Sc₂S (R-3m) / r2SCAN+rVV10 / modulus of rigidity 35 GPa / elastic modulus 92 GPa
Y₂CuGeBi (P6₃/mmc), (10-12) face / DFT-r2SCAN / surface energy σ 1.12 J/m²
rock-salt MgS (Fm-3m) / r2SCANh / formation energy from the elements -1.71 eV per atom [observed: formation enthalpy = -79.4 kcal/mol (298 K)]
LiPt₃B (P-62m) / DFT-r2SCAN / volume per atom 13.8 A^3/atom [observed: volume = 13.63 Å³/atom (diffraction)]
Ca₂LaSi₄ (Immm) / r2SCAN, at 300 K with vibrations / r2SCAN volume at 300 K including vibrational effects 23.01 A^3/atom
Ca16CeZr15O48 (P-1) / r2SCAN0 / magnetization M 0.00 Bohr magnetons per atom
ZrIn₃₁Sb₃₂ (P-43m) / r2SCAN+rVV10 (remark: the magnetic order is undecided) / magnetization M 0.00 Bohr magnetons per atom
Sc₂SbSe (Pnma) / DFT-r2SCAN / magnetization M 0.00 Bohr magnetons per atom
TaMn₃ (P3m1) / DFT-r2SCAN / equilibrium crystal shape (ECS) elongation 1.08 / equilibrium crystal shape (ECS) flatness 1 / fraction of the Wulff shape covered by the predominant {hkl} family 39 % / Wulff-shape surface energy Σγ_hkl A_hkl/ΣA_hkl 2.313 J/m² / formation energy of a 5 nm nanoparticle 0.206 eV per atom / sphericity Ψ of the equilibrium particle shape 0.97
KAu₆In₄ (P-6m2) / r2SCAN+rVV10 / calculated VBM–CBM gap 0.00 eV
SiSe₁₅O₃₂ (Cm) / HSE06+D3 / calculated VBM–CBM gap 4.39 eV
Sc5Si2Bi2 (Cmce), (100) surface / DFT-r2SCAN / surface energy σ 0.59 J/m²
Ba₁₅SrHf₄Ti₁₂O₄₈ (R3m) / DFT-HSE06 / volume per atom 13.3 A^3/atom
Sc₂V₄O₉ (C2/c) / r2SCAN+U / maximum atomic magnetic moment μ_max 1.52 μB / net magnetization 0.00 T / ferromagnetic stabilization energy relative to the lowest competing magnetic order -14.6 meV per magnetic atom
tantalum trisulfide (C2/m) / r2SCAN+rVV10 / modulus of rigidity 22 GPa / elastic modulus 57 GPa [observed: TaS3 (orthorhombic, C2221): Young's modulus = 350 GPa (298 K, along chain axis, vibrating reed)]
HgCd₄Se₅ (P3m1) / r2SCAN+rVV10 / modulus of rigidity 14 GPa / elastic modulus 38 GPa
Ni(NO₃)₂·2H₂O (P2₁/c) / r2SCAN+U+rVV10 / density 2.68 g/cm³ / energy above the convex hull of competing phases -7 meV per atom
ThIr (Cmcm), (010) face / DFT-r2SCAN / vacuum work function 3.85 eV
Pb₂MgO₅ (Cmcm), (110) face / DFT-r2SCAN / surface energy σ 0.65 J/m²
calcium metagermanate garnet / G0W0 with the Bethe-Salpeter equation (from r2SCAN) / lowest G₀W₀-BSE excitation energy at Q = 0 5.27 eV / calculated exciton binding energy included in the optical gap 0.39 eV
Zr₄C₃N (R-3m), (01-18) face / r2SCAN+rVV10 / surface energy σ 1.92 J/m²
Ba₃Co₁₀O₁₇ (R-3m), (0001) face / DFT-r2SCAN / surface energy σ 0.83 J/m²
W₆Mo (R-3) / RPBE / E_ads of CO (RPBE) -1.553 eV
CaGa (R-3m) / DFT-r2SCAN / modulus of rigidity 21 GPa / elastic modulus 51 GPa